Computed values

Q: What does LDA+U give for VHfO4 [Pmc21]?
A: The net magnetization is 0.17 Bohr magnetons per atom.

Task: estimate the DFT (PBEsol) result for Cr2Sr3O8 [C2].
Answer: net magnetization 0.15 Bohr magnetons per atom
When Cr2Sr3O8 (monoclinic, orbitally ordered, C2/c) is measured, the saturation moment per atom is 0.1515 μB (single crystal, in a saturating field, 1.5 K, pulsed high-field magnetisation).

Task: estimate the MVS result for the (100) surface of Co5Ta4 [I4/mmm] (film thickness 4.0 Å).
Answer: net magnetization 0.90 Bohr magnetons per atom

Q: What does DFT (PBEsol) give for the (100) surface of Cu2Ni3Co2 [I4mm] (film thickness 6.1 Å)?
A: The net magnetization is 0.80 Bohr magnetons per atom.

Q: What does HISS give for a (001)-oriented film of MgCaS2 (about 8 Å thick, orientation given in the ordered crystal's axes, with manganese in place of the outermost magnesium)?
A: The net magnetization is 0.83 Bohr magnetons per atom.

Task: estimate the DFT (PBEsol) result for a (010)-oriented film of Ir5Mn (~11 Å thick, outermost Ir replaced by Rh).
Answer: net magnetization 0.33 Bohr magnetons per atom

Task: estimate the DFT (PBEsol) result for the (001) surface of VZnO3 [Pnma] (film thickness 5.0 Å).
Answer: net magnetization 0.20 Bohr magnetons per atom

Task: estimate the HSE06 hybrid DFT result for orthorhombic CrErO3.
Answer: net magnetization 1.20 Bohr magnetons per atom